DFT results

With PET-OMAD-S (machine-learned potential), we obtain for Al<sub>8</sub>WTa<sub>2</sub>Ti in Imm2 an E<sub>f</sub> of -0.22 eV atom⁻¹. Calculations on Sn<sub>4</sub>Ni<sub>3</sub> in C2/m with DFT (LDA) (remark: doubtful: it includes the strain energy of another functional's geometry) yield an E<sub>f</sub> of -0.30 eV atom⁻¹. Measurements on it find a formation enthalpy of -168 kJ/mol, or -0.249 eV per atom.